Simulation summary

We ran PW91 on Pb<sub>2</sub>SbNbO<sub>6</sub> (space group Amm2) (-1.2% biaxial strain in the (001) plane) and found that its computed smallest direct gap is 0.993 eV.

We ran HSEsol on LiBiTiSnO6 (space group R3) (+2.25% uniaxial strain along [11-20]) and found that its computed smallest direct gap is 3.725 eV.

We ran DFT (LDA) on 1T-hafnium diselenide (space group P-3m1) (+1.5% biaxial strain in the (0001) plane) (remark: doubtful: the gap is so narrow that the bands may be crossed or inverted) and found that its computed smallest direct gap is 1.067 eV. Experiment gives unstrained HfSe2 (1T, P-3m1) a smallest direct gap of 2.02 eV (reflectivity).

We ran GW (G0W0@PBE) on ordered In<sub>0.5</sub>Al<sub>0.5</sub>As<sub>0.5</sub>Sb<sub>0.5</sub> (space group Pmm2) and found that its computed smallest direct gap is 0.830 eV.

We ran B3LYP on 3C-silicon carbide (space group F-43m) and found that its computed smallest direct gap is 6.373 eV. Measurements on it find a smallest direct gap of 6.0 eV (3C, 298 K).

We ran DFT-PBEsol on hafnium orthosilicate (space group P2) (-2.25% uniaxial strain along [010], other dimensions held) and found that its computed smallest direct gap is 4.756 eV.

We ran revPBE+D3 on a sheet of CaCdCl4 (-3% uniaxial strain in its plane, at right angles to a shortest lattice vector) and found that its computed smallest direct gap is 4.256 eV.

We ran DFT (LDA) on wurtzite silver(I) bromide and found that its computed smallest direct gap is 0.692 eV. Experiment gives AgBr (phase not stated) a smallest direct gap of 4.44 eV (4.2 K, exciton peak plus binding energy, optical absorption).

When ordered Ga<sub>0.25</sub>Al<sub>0.75</sub>N (space group P3m1) (-0.8% uniaxial strain along [0001]) is calculated with GW (G0W0@PBE), the computed smallest direct gap is 4.920 eV. In the lab, Ga0.25Al0.75N (alloy, P63mc) shows a band gap of 5.2 eV (film, doped, 295 K, photoluminescence).

When cubic cadmium sulphide (space group F-43m) is calculated with PBE+D3(BJ), the computed smallest direct gap is 1.134 eV. When CdS (F-43m) is measured, the band gap is 2.4 eV (zincblende, 300 K, direct).

We ran DFT-PBE on tetragonal scheelite BVO (-0.75% uniaxial strain along [110]) and found that its computed smallest direct gap is 2.154 eV.

We ran HSE06@PBE on LiAgCl<sub>2</sub> (lithium silver chloride) (space group Pmn2<sub>1</sub>) and found that its computed smallest direct gap is 3.857 eV.

We ran GLLB-SC on ordered Sn<sub>0.5</sub>Si<sub>0.5</sub>O<sub>2</sub> (space group Cmmm) and found that its computed smallest direct gap is 4.488 eV.

When Ga<sub>3</sub>P<sub>2</sub>As (space group P3m1) (at 6 GPa) is calculated with GW (G0W0@PBE), the computed smallest direct gap is 2.146 eV.

We ran DFT-r2SCAN on Mg<sub>3</sub>SeTe<sub>2</sub> (space group C222) and found that its computed smallest direct gap is 1.837 eV.

When ordered W<sub>0.25</sub>Mo<sub>0.75</sub>Te<sub>2</sub> (space group Pmm2) (+2% biaxial strain in the (010) plane) is calculated with PBE+rVV10L, the computed smallest direct gap is 0.770 eV.

We ran HSEsol on ordered Na<sub>0.5</sub>Li<sub>0.5</sub>Se (space group P3m1) and found that its computed smallest direct gap is 1.214 eV.

When a two-dimensional crystal of ScSbSe<sub>2</sub>Te is calculated with DFT-PBE, the computed smallest direct gap is 1.327 eV.

When Li<sub>2</sub>NbBiO<sub>6</sub> (lithium niobium bismuth oxide) (space group R-3) (+2.25% biaxial strain in the (0001) plane) is calculated with SCAN, the computed smallest direct gap is 1.691 eV.

When ZnCdGa4Se8 (space group C2) is calculated with DFT-PBE, the computed smallest direct gap is 1.123 eV.

When cubic perovskite BTO is calculated with DFT-r2SCAN, the computed smallest direct gap is 2.302 eV. When it is measured, the band gap is 3.41 eV (thermal gap from high-temperature equilibrium conductivity (above 600 C), conductivity minimum vs PO2).

We ran GW (G0W0@PBE) on ordered GaP<sub>0.5</sub>As<sub>0.5</sub> (space group P3m1) (-1% biaxial strain in the (10-10) plane) and found that its computed smallest direct gap is 1.488 eV. Experimentally, GaP0.5As0.5 (alloy, F-43m) has a smallest direct gap of 2.04 eV (polycrystal, 1e+17 carriers per cm³, 300 K, electroreflectance).

We ran DFT (LDA) on HgMg<sub>2</sub>SeTe<sub>2</sub> (space group I-4m2) and found that its computed smallest direct gap is 0.647 eV.

We ran HSE03 on Cd<sub>3</sub>SeTe<sub>2</sub> (space group Imm2) and found that its computed smallest direct gap is 1.090 eV.

When BaSnZr<sub>2</sub>O<sub>6</sub> (barium tin zirconium oxide) (space group Pmm2) is calculated with WC, the computed smallest direct gap is 3.051 eV.

We ran GW (G0W0@PBE) on HfSSe (space group C2/m) (+2.4% shear strain between [010] and [100]) and found that its computed smallest direct gap is 1.101 eV.

When Zn<sub>3</sub>InAlO<sub>6</sub> (zinc indium aluminum oxide) (space group R3m) is calculated with DFT-PBE, the computed smallest direct gap is 1.570 eV.

We ran DFT-r2SCAN on In<sub>5</sub>GaSb<sub>6</sub> (indium gallium antimonide) (space group Pm) (+1.2% uniaxial strain along [010]) (remark: doubtful: the gap is so narrow that the bands may be crossed or inverted) and found that its computed smallest direct gap is 0.066 eV.

When In<sub>2</sub>GaAs<sub>3</sub> (indium gallium arsenide) (space group P3m1) (+4.5% biaxial strain in the (0001) plane, other dimensions held) is calculated with DFT-HSE06, the computed smallest direct gap is 0.298 eV.

When ordered LiTa<sub>0.5</sub>Nb<sub>0.5</sub>O<sub>3</sub> (space group R-3) is calculated with HSE06@PBE, the computed smallest direct gap is 4.944 eV.

When copper aluminum telluride (space group I-42d) (-1.2% uniaxial strain along [110]) is calculated with revTPSS, the computed smallest direct gap is 1.282 eV. In the lab, unstrained CuAlTe2 (I-42d) shows a band gap of 2.06 eV.

We ran DFT (LDA) on calcium carbonate (space group Pnma) and found that its computed smallest direct gap is 4.513 eV.